BiSI (P2$_1$/m) was studied in HSE06+D3, where its volume equals 35.5 Å³ per atom. Measurements on BiSI (Pnma) find a volume of 29.62 Å³/atom (diffraction). Within optB86b-vdW, Pb4AsSbBr2 (P2/m) is found to have a volume of 31.8 Å³ per atom. ZnAgCd$_2$ (Pm) was studied in DFT (LDA), where its volume equals 17.0 Å³ per atom. Ti2Ta3 (R-3m) was studied in DFT-PBEsol, where its volume equals 17.2 Å³ per atom. Within AM05, argutite (GeO$_2$) ([001] axis strained uniaxially by +2%) is found to have a volume of 9.5 Å³ per atom. In the lab, unstrained GeO2 (P42/mnm) shows a volume of 9.26 Å³/atom (diffraction). Within PBE0+SOC, SnTiZn$_2$O$_6$ (R3) is found to have a volume of 10.7 Å³ per atom. Within DFT-HSE06, Al$_2$AuNb (P4/mmm) (biaxially strained by -2% in the (100) plane) is found to have a volume of 15.7 Å³ per atom. Within DFT (LDA), TiCsO$_6$Cl (P312) (biaxially strained by -1.2% in the (0001) plane) is found to have a volume of 14.4 Å³ per atom.